| Formula | Symmetry | Case | Functional | Result | experiment |
|---|---|---|---|---|---|
| BaBeGe2S6 | C2 | - | r2SCANh | atomic volume 22.8 Å^3/atom | - |
| Tl2Hg3Se4 | C2/c | - | r2SCAN+rVV10 | calculated band gap 1.35 eV | optical gap 1.57 eV (at an unstated temperature) |
| Ta2O2N | P-3m1 | - | r2SCAN+rVV10 | magnetic moment per atom 0.00 μ_B/atom | - |
| ZrCrB4 | P6/mmm | - | r2SCAN | calculated band gap 0.00 eV | - |
| CaPt6B3 | P3m1 | - | r2SCAN | calculated band gap 0.00 eV | - |
| Sr2PI | R-3m | - | HSEsol | calculated band gap 2.21 eV | - |
| ZnAl2Te4 | I-4 | - | r2SCAN | atomic volume 31.1 Å^3/atom | - |
| NaCoGeO4 | P2/m | - | r2SCAN | atomic volume 10.9 Å^3/atom | - |
| YMgFe2Co2 | Imm2 | - | r2SCAN | crystallographic density Dx 6.35 g/cm³; formation energy ΔEcp relative to the most competing phases 143 meV atom⁻¹; cohesive energy Ec 4.14 eV atom⁻¹; DOS(EF) 0.64 per eV per atom | - |
| Li2BeSe2 | P-4m2 | - | HSE06 | magnetic moment per atom 0.00 μ_B/atom | - |
| Fe7(AsO4)6 | P-1 | - | r2SCAN+U | formation energy per atom -1.56 eV atom⁻¹ | - |
| LaRhPtGeSi | P4/nmm | - | r2SCAN | crystallographic density Dx 9.68 g/cm³; formation energy ΔEcp relative to the most competing phases -17 meV atom⁻¹; cohesive energy Ec 5.83 eV atom⁻¹; DOS(EF) 0.37 per eV per atom | - |
| Mo5RuH5 | P3m1 | - | r2SCAN | formation energy per atom 0.01 eV atom⁻¹ | - |
| Mg3S2F2 | R-3m | - | PBE | atomic volume 17.9 Å^3/atom | - |
| PrAlSi2 | P-3m1 | - | r2SCAN | elastic shear modulus 41 GPa; E 106 GPa | - |
| ScAu2 | I4/mmm | ISPIN = 1 | r2SCAN | atomic volume 18.3 Å^3/atom | - |